{"formula": "Co2PdNi", "sg": "Pmmm", "case": "(110) surface, 4.2 Å film", "xc": "DFT-PBE", "E_vac − EF [eV]": 4.94}
{"formula": "rhombohedral Bi", "sg": "R-3m", "case": "(0001) surface, 11.6 Å film", "experimental value": "Bi (rhombohedral, R-3m): work function = 4.34 eV", "xc": "WC", "E_vac − EF [eV]": 4.06}
{"formula": "HfZrN2", "sg": "P4/mmm, no. 123", "case": "(110) surface, thickness t = 9.1 Å", "xc": "DFT-PBEsol", "E_vac − EF [eV]": 2.22}
{"formula": "Cu2SrSb2", "sg": "P4/nmm, no. 129", "case": "(100) surface, thickness t = 6.9 Å", "xc": "DFT-r2SCAN", "E_vac − EF [eV]": 4.20}
{"formula": "CuSn4", "sg": "Ccce", "case": "(110) surface, 11.1 Å film", "xc": "DFT (LDA)", "E_vac − EF [eV]": 4.46}
{"formula": "ThCr2Si2-type Ru2BaAs2", "case": "(101) surface, thickness t = 11.8 Å", "xc": "DFT (LDA)", "E_vac − EF [eV]": 4.47}
{"formula": "SnCuAg2", "sg": "Pmn2_1, no. 31", "case": "(100) surface, thickness t = 6.9 Å", "xc": "DFT-PBE", "E_vac − EF [eV]": 4.45}
{"formula": "Pd2SrAs2", "sg": "I4/mmm, no. 139", "case": "(100) surface, thickness t = 8.7 Å", "xc": "DFT-r2SCAN", "E_vac − EF [eV]": 3.94}
{"formula": "LaIrSi3", "sg": "I4mm", "case": "(100) surface, 4.3 Å film", "xc": "vdW-DF2", "E_vac − EF [eV]": 4.03}
{"formula": "Cu3Ni2", "sg": "Immm, no. 71", "case": "(001) surface, thickness t = 12.7 Å", "xc": "DFT-PBE", "E_vac − EF [eV]": 4.51}
{"formula": "HfSi2 (hafnium disilicide)", "case": "film with its surfaces parallel to the (110) planes, ca. 11 Å thick, outermost hafnium exchanged for niobium", "xc": "DFT-PBE", "E_vac − EF [eV]": 3.74}
{"formula": "1T-titanium diselenide", "sg": "P-3m1, no. 164", "case": "freestanding sheet, layer number N = 1", "xc": "r2SCAN+rVV10", "E_vac − EF [eV]": 5.44}
{"formula": "NiPt5Ge3Si", "sg": "Amm2, no. 38", "case": "(010) surface, thickness t = 6.9 Å", "xc": "DFT-PBEsol", "E_vac − EF [eV]": 4.93}
{"formula": "PbAl", "sg": "C2/m, no. 12", "case": "(100) surface, thickness t = 10.6 Å", "xc": "BLYP", "E_vac − EF [eV]": 3.30}
{"formula": "Ba2N", "sg": "R-3m", "case": "(11-20) surface, 9.8 Å film", "xc": "DFT-PBEsol", "E_vac − EF [eV]": 2.18}
{"formula": "TaNbAl6", "sg": "C2/m", "case": "(010) surface, 7.7 Å film", "xc": "DFT-r2SCAN", "E_vac − EF [eV]": 4.39}
{"formula": "AlSc2", "sg": "P6_3/mmc, no. 194", "case": "(10-10) surface, thickness t = 4.2 Å", "xc": "DFT-PBEsol", "E_vac − EF [eV]": 3.47}
{"formula": "B2 cobalt monosilicide", "case": "(110) surface, thickness t = 7.8 Å", "experimental value": "CoSi (P213): work function = 4.87 eV (polycrystal)", "xc": "DFT-PBEsol", "E_vac − EF [eV]": 4.92}
{"formula": "NiLaBN", "sg": "P4/nmm, no. 129", "case": "(100) surface, thickness t = 5.6 Å", "xc": "DFT-PBEsol", "E_vac − EF [eV]": 2.67}
{"formula": "NaHg2", "sg": "P6/mmm", "case": "(11-20) surface, 10.3 Å film", "xc": "DFT-PBEsol", "E_vac − EF [eV]": 3.70}
{"formula": "B2 nickel monoaluminide", "sg": "Pm-3m, no. 221", "case": "(110) surface, thickness t = 16.2 Å", "experimental value": "work function = 4.81 eV (CsCl structure (B2), (110) face, photoemission low-energy cutoff)", "xc": "DFT-PBEsol", "E_vac − EF [eV]": 4.84}
{"formula": "B2 WMo", "sg": "Pm-3m", "case": "(110) surface, 17.9 Å film", "xc": "DFT-PBE", "E_vac − EF [eV]": 4.68}
{"formula": "GeSb2STe3", "sg": "R3m, no. 160", "case": "freestanding sheet, layer number N = 1", "xc": "PBEsol+SOC", "remark": "doubtful", "E_vac − EF [eV]": 4.47}
{"formula": "Al4CuRu", "sg": "I422, no. 97", "case": "(100) surface, thickness t = 5.9 Å", "xc": "DFT-r2SCAN", "E_vac − EF [eV]": 4.12}
{"formula": "MnP-type PdGe", "sg": "Pnma", "case": "(010) surface, 8.9 Å film", "xc": "DFT-r2SCAN", "E_vac − EF [eV]": 4.65}
{"formula": "SnPbTe2", "sg": "R-3m, no. 166", "case": "(11-20) surface, thickness t = 6.9 Å", "xc": "DFT-HSE06", "remark": "doubtful: the step to a band edge, which was taken from another method's bands, may not hold here", "E_vac − EF [eV]": 4.48}
{"formula": "TaTiSi4", "sg": "F222, no. 22", "case": "(110) surface, thickness t = 6.2 Å", "xc": "DFT-PBEsol", "E_vac − EF [eV]": 4.28}
{"formula": "CdPt3", "sg": "Pm-3m, no. 221", "case": "(111) surface, thickness t = 4.6 Å", "xc": "DFT-r2SCAN", "E_vac − EF [eV]": 5.03}
{"formula": "rocksalt manganese(II) oxide", "case": "(001) surface, thickness t = 13.0 Å", "xc": "vdW-DF-C09", "remark": "not the ground state", "E_vac − EF [eV]": 3.01}
{"formula": "WTaC", "sg": "P3m1, no. 156", "case": "(11-20) surface, thickness t = 9.2 Å", "xc": "r2SCAN+rVV10", "E_vac − EF [eV]": 4.07}
{"formula": "Sn", "sg": "Fm-3m", "case": "(001) surface, 9.5 Å film", "experimental value": "Sn (γ, hexagonal): work function = 4.28 eV (above about 200 C transition, photoelectric)", "xc": "DFT-PBEsol", "remark": "doubtful", "E_vac − EF [eV]": 4.16}
{"formula": "ZrHf", "sg": "P-6m2, no. 187", "case": "(11-20) surface, thickness t = 6.3 Å", "xc": "DFT-PBEsol", "E_vac − EF [eV]": 3.17}